According to HSE06, Ba3SrCu2O4Se2 (space group I4mm) has a calculated band gap of 0.00 eV.

Experimentally, AgAlS2 (I-42d) has a band gap of 3.13 eV (single crystal, room-temperature gap). According to HSE06, the silver aluminum sulfide AgAlS2 (space group P3m1) has a calculated band gap of 2.86 eV.

According to PBEsol+D3(BJ), ordered CdSe0.125Te0.875 (space group P-42m) has a calculated band gap of 0.59 eV.

At the RS-DDH level, C2N2 (space group Pbca) (at 2 GPa) shows a calculated band gap of 7.63 eV.

At the TPSS level, MnHfF6 (space group Fm-3m) shows a calculated band gap of 3.15 eV.

According to AM05, ordered Zr0.5Ti0.5N (space group P-3m1) has a calculated band gap of 0.00 eV.

According to r²SCAN+SOC, TaNb3CN (space group Cm) has a calculated band gap of 0.00 eV.

According to r²SCAN, MgZnGeO4 (space group Imma) has a calculated band gap of 2.78 eV.

According to SCAN0, MgBeGe2As4 (space group I-4) (constrained to the MgBeSi2As4 lattice) has a calculated band gap of 2.15 eV.

According to HSE06, CsKFeGeTe4 (space group I222) has a calculated band gap of 1.18 eV.

At the PBEsol level, intermetallic Sc2NiZn3 (space group R-3m) shows a calculated band gap of 0.00 eV.

At the evGW0@PBEsol level, BaAl2SiSe6 (space group P1) (ε_biax = -1.2% in the (010) plane) shows a calculated band gap of 3.53 eV.